| formula | space group | system | functional | result | experiment |
|---|---|---|---|---|---|
| AlRu | P2$_1$3 | on the lattice of PtAl | DFT (PBEsol) | density of states within about 0.2 eV of the Fermi energy 0.820 states/eV per atom | - |
| face-centered cubic Ti | - | - | DFT-LDA | density of states within about 0.2 eV of the Fermi energy 1.663 states/eV per atom; average electron speed at the Fermi level 3.585 10⁵ m/s | - |
| AgAuLi$_2$ | Fm$\bar{3}$m | - | vdW-DF-cx | single-crystal elastic constant C44 42.07 GPa; Poisson's ratio ν$_H$ in the Hill approximation 0.324 | - |
| C15 ZrMo2 | Fd-3m | - | DFT (PBE) | cell volume per atom 18.3 Å3/atom | volume = 18.36 Å³/atom (diffraction) |